Sr2Y2AgAuSe2Te4 [No. 38]; r²SCAN; V/N: 29 Å³ per atom
theta-Al2O3 [C2/m], -2% biaxial strain in the (001) plane; PBEsol; V/N: 9 Å³ per atom [observed: unstrained Al2O3 (C2/m): volume 9.37 Å³/atom (diffraction)]
K2Ta2SeS3 [No. 156]; PBEsol; V/N: 20 Å³ per atom
CuGaSnTe4 (copper gallium tin telluride) [No. 82]; MACE-MPA-0 (machine-learned potential); V/N: 32 Å³ per atom
B7NP6 [No. 119]; r²SCAN; V/N: 11 Å³ per atom
La-Li-Zn-Al compound LaLiZn2Al [No. 44]; PBEsol; V/N: 20 Å³ per atom
Au4Cu3 [I4/mmm]; SevenNet-l3i5 (machine-learned potential); V/N: 15 Å³ per atom
CdI2-type GeI2 [P-3m1]; r2SCAN+rVV10; V/N: 35 Å³ per atom [observed: GeI2 (P-6m2): volume 32.94 Å³/atom (diffraction)]